W2MoGeSi5 (Fmm2), +2.4% biaxial strain in the (001) plane / DFT-LDA / cell length a 4.633 angstrom / b 13.92 angstrom / lattice parameter c 7.768 angstrom / mass per unit volume 8.975 g/cm³ / mean nearest-neighbour distance 2.570 angstrom / min. Ge–1NN distance 2.571 angstrom
yavapaiite-type BaMoP2O8, uniaxially strained by +1% along [001] / GGA-PBEsol / cell length a 8.382 angstrom / b 5.248 angstrom / lattice parameter c 7.845 angstrom / mass per unit volume 4.082 g/cm³ / mean nearest-neighbour distance 1.681 angstrom / min. Ba–1NN distance 2.803 angstrom; vs lab value: BaMoP2O8 (C2/m): a = 8.178, b = 5.278, c = 7.802 Å (2 K, high-resolution neutron powder diffraction, on the paper's own axes)
VO (I4/mmm) / GGA-PBE / cell length a 3.034 angstrom / lattice parameter c 4.271 angstrom / mass per unit volume 5.652 g/cm³ / mean nearest-neighbour distance 2.136 angstrom / min. V–1NN distance 2.136 angstrom / longest center-to-vertex distance in the V coordination polyhedron 2.146 angstrom; vs lab value: VO (Fm-3m): density = 5.758 g/cm³
TiNbO4 (P-4m2) / GGA-PBEsol / cell length a 3.449 angstrom / lattice parameter c 5.074 angstrom / mass per unit volume 5.634 g/cm³ / mean nearest-neighbour distance 1.960 angstrom